Crystal, Symmetry, Case, Functional, Remark, Result, observed
gallium aluminum antimonide (Ga4Al3Sb7), R3, "substitutional Zn impurity at the Ga site (Zn_Ga) (site 2 of 2), 1-in-8 replacement", r2SCAN meta-GGA, -, calculated width of the largest electronic gap close to EF 0.992 eV; calculated E_gap (HOMO-LUMO) 0.000 eV, -
geikielite (MgO3Ti), R-3, "substitutional Ba impurity at the Mg site (Ba_Mg), 1-in-14 replacement", HSE06 hybrid DFT, -, calculated width of the largest electronic gap close to EF 5.037 eV; calculated E_gap (HOMO-LUMO) 5.037 eV, undoped MgO3Ti (R-3): band gap 3.7 eV (298 K)
Mo3Se3Te5W, P1, "neutral Se-site vacancy (V_Se) (site 3 of 3), supercell of 24 atoms", HSE06 hybrid DFT, -, calculated width of the largest electronic gap close to EF 0.692 eV; calculated E_gap (HOMO-LUMO) 0.692 eV, -
In5AlP6, Pmm2, "Ge substituting for In (site 2 of 3), 1 in 10", r2SCAN meta-GGA, -, calculated width of the largest electronic gap close to EF 0.875 eV; calculated E_gap (HOMO-LUMO) 0.000 eV, -
gold aluminum sulfide (AuAlS2), P2/c, "neutral Al on the Au site (Al_Au), supercell of 32 atoms", HSE06 hybrid DFT, -, calculated width of the largest electronic gap close to EF 0.502 eV; calculated E_gap (HOMO-LUMO) 0.192 eV, -
ZnInAlTe4, I-4, "Pb substituting for Al, 1 in 5", DD-r2SCANH, doubtful, calculated width of the largest electronic gap close to EF 0.823 eV, -
CsCuZrSe3, Cmcm, -, AK13, -, calculated width of the largest electronic gap close to EF 0.715 eV; calculated E_gap (HOMO-LUMO) 0.715 eV, -
sodium titanium fluoride (Na2TiF6), P-31m, "neutral Na-site vacancy (V_Na), supercell of 27 atoms", DFT (PBEsol), -, calculated width of the largest electronic gap close to EF 4.769 eV; calculated E_gap (HOMO-LUMO) 0.000 eV, -
Bi3S2SbTe4, Pm, "substitutional Ge impurity at the Sb site (Ge_Sb), 1-in-4 replacement", SCAN+rVV10, -, calculated width of the largest electronic gap close to EF 0.293 eV; calculated E_gap (HOMO-LUMO) 0.000 eV, -
potassium gold chloride (KAuCl4), P21/c, "substitutional Ge impurity at the Au site (Ge_Au) (site 1 of 2), 1-in-4 replacement", DFT-LDA, -, calculated width of the largest electronic gap close to EF 1.999 eV; calculated E_gap (HOMO-LUMO) 0.204 eV, -
GeSi11, R3, "substitutional Al impurity at the Ge site (Al_Ge), 1-in-4 replacement", HSE06 hybrid DFT, -, calculated width of the largest electronic gap close to EF 0.829 eV; calculated E_gap (HOMO-LUMO) 0.000 eV, -
B2LaO6Sc, R-3, "substitutional Y impurity at the La site (Y_La), 1-in-4 replacement", HISS, -, calculated width of the largest electronic gap close to EF 7.583 eV; calculated E_gap (HOMO-LUMO) 7.583 eV, -
GeMgO3 ilmenite, -, "substitutional Lu impurity at the Mg site (Lu_Mg), 1-in-8 replacement", HSE06 hybrid DFT, -, calculated width of the largest electronic gap close to EF 5.196 eV; calculated E_gap (HOMO-LUMO) 0.000 eV, "undoped GeMgO3 (Pbca): optical gap 5.68 eV (polycrystal, 295 K, diffuse reflectance)"
BaCu2GeS4, P3121, "neutral Cu-site vacancy (V_Cu), supercell of 24 atoms", DD-RSH-CAM, "doubtful: the run may have ended in a false, metastable or unconverged electronic or spin state", calculated width of the largest electronic gap close to EF 2.531 eV; net μ_spin per cell 0.000 Bohr magnetons; highest spin moment of any atom 0.000 Bohr magnetons, undoped BaCu2GeS4 (P3121): band gap 2.47 eV (powder)
magnesium manganese nitride (Mg3MnN3), P3, "neutral Mn on the Mg site (Mn_Mg), supercell of 42 atoms", N12-SX, -, calculated width of the largest electronic gap close to EF 1.261 eV; calculated E_gap (HOMO-LUMO) 1.261 eV; net μ_spin per cell 5 Bohr magnetons; highest spin moment of any atom 3.916 Bohr magnetons, -
Cl2O4Sr, -, "neutral O-site vacancy (V_O) in a sheet, supercell of 28 atoms", HSE03, -, calculated width of the largest electronic gap close to EF 4.265 eV; calculated E_gap (HOMO-LUMO) 4.265 eV, -
monoclinic NbO4Y, -, "substitutional Sr impurity at the Y site (Sr_Y), 1-in-8 replacement", DFT (PBEsol), -, calculated width of the largest electronic gap close to EF 3.639 eV; calculated E_gap (HOMO-LUMO) 0.000 eV, undoped NbO4Y (C2/c): optical gap 4.3 eV (luminescence excitation spectrum)
sodium thallium oxide (NaTlO2), P63/mmc, "neutral O-site vacancy (V_O), supercell of 32 atoms", DFT-LDA, -, calculated width of the largest electronic gap close to EF 0.273 eV; calculated E_gap (HOMO-LUMO) 0.273 eV, -
Ba2SiSe4, Ama2, -, DFT (PBEsol), -, calculated width of the largest electronic gap close to EF 2.448 eV; calculated E_gap (HOMO-LUMO) 2.448 eV, -
Te, P3121, "substitutional Ca dopant (Ca_Te), with 11.1% calcium", HSE06 hybrid DFT, -, calculated width of the largest electronic gap close to EF 0.578 eV; calculated E_gap (HOMO-LUMO) 0.578 eV, undoped Te (P3221): band gap 0.33 eV
Ba2ScBiO6, R-3, "Cl substituting for O, 1 in 18", HSE06 hybrid DFT, -, calculated width of the largest electronic gap close to EF 1.909 eV; calculated E_gap (HOMO-LUMO) 0.994 eV; net μ_spin per cell 1 Bohr magnetons; highest spin moment of any atom 0.166 Bohr magnetons, -
GeO2, Ama2, "In substituting for Ge, 1 in 12", r2SCAN meta-GGA, -, calculated width of the largest electronic gap close to EF 3.376 eV; calculated E_gap (HOMO-LUMO) 0.379 eV, "undoped GeO2 (rutile, P42/mnm): band gap 4.6 eV"
calcium platinum oxide (Ca6PtO8), Fm-3m, "neutral Li at an interstitial site (Li_i), supercell of 30 atoms", WC, -, calculated width of the largest electronic gap close to EF 1.390 eV; calculated E_gap (HOMO-LUMO) 0.145 eV, -
K2ZnBr4, P21/m, "neutral K vacancy (site 1 of 2), 28-atom cell", DFT-LDA, -, calculated width of the largest electronic gap close to EF 3.559 eV; calculated E_gap (HOMO-LUMO) 0.000 eV, -
magnesium zinc sulfide (MgZn2S3), Cmc21, "neutral Zn-site vacancy (V_Zn), supercell of 48 atoms", r2SCAN0, -, calculated width of the largest electronic gap close to EF 3.307 eV; net μ_spin per cell 2 Bohr magnetons; highest spin moment of any atom 0.331 Bohr magnetons, -
Cd2Hg2SeTe3, Amm2, "neutral Se on the Hg site (Se_Hg), supercell of 32 atoms", HSE06 hybrid DFT, -, calculated width of the largest electronic gap close to EF 0.890 eV; calculated E_gap (HOMO-LUMO) 0.890 eV, -
lead titanium oxide (PbTi3O7), P21/m, "substitutional vanadium impurity at the Ti site (site 3 of 3), 1-in-12 replacement", HSE06 hybrid DFT, -, calculated width of the largest electronic gap close to EF 3.306 eV; calculated E_gap (HOMO-LUMO) 3.306 eV; net μ_spin per cell 1 Bohr magnetons, -
indium chromium sulfide (InCrS3), -, "neutral In-site vacancy (V_In) in a sheet, supercell of 20 atoms", r2SCAN+rVV10, doubtful, calculated width of the largest electronic gap close to EF 0.616 eV; calculated E_gap (HOMO-LUMO) 0.190 eV, -
ordered Cd0.625Zn0.375S, P3m1, -, DFT-LDA, -, calculated width of the largest electronic gap close to EF 0.930 eV; calculated E_gap (HOMO-LUMO) 0.930 eV, -
Cd2ZnS2Se, P1, "Al substituting for Cd (site 4 of 4), 1 in 8", DFT (PBEsol), -, calculated width of the largest electronic gap close to EF 0.846 eV; calculated E_gap (HOMO-LUMO) 0.000 eV, -
CdPb2STe2, P-3m1, "neutral Te-site vacancy (V_Te), supercell of 24 atoms", HISS, -, calculated width of the largest electronic gap close to EF 0.563 eV; calculated E_gap (HOMO-LUMO) 0.480 eV, -
magnesium zinc hafnium oxide (MgZnHfO4), Imma, "neutral Zn on the Mg site (Zn_Mg), supercell of 28 atoms", DD-PBE0, -, calculated width of the largest electronic gap close to EF 5.455 eV; calculated E_gap (HOMO-LUMO) 5.455 eV, -